Crystal; Symmetry; Functional; Result; observed
γ-Ge3N4; Fd-3m, No. 227; HSE06 hybrid DFT; "calculated minimum vertical gap between the valence and conduction bands 3.47 eV; calculated band-gap energy (incl. SOC) 3.39 eV"; -
Bi3InTe6; R3m, No. 160; HSE06 hybrid DFT; calculated minimum vertical gap between the valence and conduction bands 0.95 eV; -
PbSnS2; P21/m, No. 11; HSE06 hybrid DFT; calculated minimum vertical gap between the valence and conduction bands 1.54 eV; -
Ba3GeO; Pnma, No. 62; HSE06 hybrid DFT; "calculated minimum vertical gap between the valence and conduction bands 0.58 eV; calculated band-gap energy (incl. SOC) 0.57 eV"; optical gap = 0.58 eV (at an unstated temperature, by diffuse reflectance, on a polycrystal), band gap = 0.58 eV (orthorhombic inverse perovskite, ceramic, 300 K, diffuse reflectance)